First-principles data

At the BLYP level, Mg4RhNi2Ag in R-3m shows a density of states N(E) averaged over approximately E_F ± 0.4 eV of 0.446 states/eV per atom.

According to PET-OMat-S (machine-learned potential), MgPtAl in P6_3/mmc has a C44 of 32.38 GPa, a maximum phonon frequency at Γ (simulation cell) of 328.1 cm^-1, a ν (Hill average) of 0.315, a polycrystalline longitudinal sound velocity of 4.463 km s⁻¹, a v_t (polycrystal) of 2.317 km s⁻¹ and a θ_D^el of 304.2 K.

At the PET-OMat-S (machine-learned potential) level, AgAlSe2 in Pmn2_1 shows a volume of 25.7 Å³/atom. Experimentally, AgAlSe2 (I-42d) has a volume of 23.83 Å³/atom (diffraction).

At the DFT (PBEsol) level, MnPtNi6 in P4/mmm (m/n superlattice, m = 2, n = 2) shows a crystal density of 11.12 g/cm3, a mean nearest-neighbour (NN) spacing of 2.491 Å, a lattice parameter along the a axis of 3.555 Å, a lattice constant c of 14.23 Å, a mean separation ⟨d⟩ between platinum and its 12 closest neighbors of 2.539 Å and a mean separation ⟨d⟩ between manganese and its 12 closest neighbors of 2.491 Å.

At the r2SCAN meta-GGA level, Y10BC in P2/m (1 + 1 superlattice) shows a density of states N(E) averaged over approximately E_F ± 0.4 eV of 1.301 states/eV per atom.

At the HSE06 hybrid DFT level, rutile GeO2 (remark: doubtful: two programs disagree under PBEsol) shows a C12 of 179.0 GPa, a ν (Hill average) of 0.251 and a polycrystalline longitudinal sound velocity of 8.540 km s⁻¹. Experiment gives it a C12 of 188.2 GPa (rutile structure, 298 K), a Poisson's ratio of 0.256 (rutile, 293 K, Hill average of single-crystal elastic constants, ultrasonic pulse) and a longitudinal speed of sound of 8.56 km/s (rutile, 298 K).

According to DFT (PBEsol), Ag4Si2TeSSe4 in Pmc2_1 (m/n superlattice, m = 2, n = 2) has a computed E_g of 0.28 eV.

According to DFT (PBEsol), KNaCd2Bi2 in P-3m1 has an E_form of -0.27 eV per atom.

At the MACE-MPA-0 (machine-learned potential) level, Ba2TaNbO6 in P4/mmm (m/n superlattice, m = 1, n = 1) shows an E_form of -2.96 eV per atom.

At the vdW-DF2 level, HfZrInN in P2/m (m/n superlattice, m = 1, n = 1) (remark: doubtful: it includes the strain energy of another functional's geometry) shows an E_form of -0.92 eV per atom.

At the DFT (PBEsol) level, MnVFeSi in Pmm2 (m/n superlattice, m = 2, n = 2) (remark: doubtful) shows a total magnetic moment per atom of 0.42 Bohr magnetons per atom.

According to DFT (PBEsol), CoNiCuAl3 in Pmma (m/n superlattice, m = 2, n = 2) has a density of states N(E) averaged over approximately E_F ± 0.4 eV of 0.406 states/eV per atom, a spin polarization near E_F of 0.69 % and a highest spin magnetic moment among all atomic sites of 0.148 μ_B.

According to DFT (PBEsol), MnCoFe2 in P4/mmm (m/n superlattice, m = 2, n = 2) has a density of states N(E) averaged over approximately E_F ± 0.4 eV of 1.157 states/eV per atom, a spin polarization near E_F of 6.07 % and a highest spin magnetic moment among all atomic sites of 2.689 μ_B.

According to r2SCAN meta-GGA, ordered Sn0.5Si0.5O2 in Cmmm has a lattice parameter along the a axis of 6.254 Å, a lattice constant b of 6.426 Å, a lattice constant c of 2.950 Å, a crystal density of 5.903 g/cm3, a mean nearest-neighbour (NN) spacing of 1.834 Å and a mean separation ⟨d⟩ between silicon and its 6 closest neighbors of 1.827 Å.

At the r2SCAN meta-GGA level, Ba2Sr2Hg3Ga in Pm (m/n superlattice, m = 2, n = 2) shows a mean separation ⟨d⟩ between strontium and its 7 closest neighbors of 3.370 Å and a mean separation ⟨d⟩ between barium and its 7 closest neighbors of 3.575 Å.

According to r2SCAN meta-GGA, CaLaCu2Ge4 in Amm2 has a volume of 19.6 Å³/atom.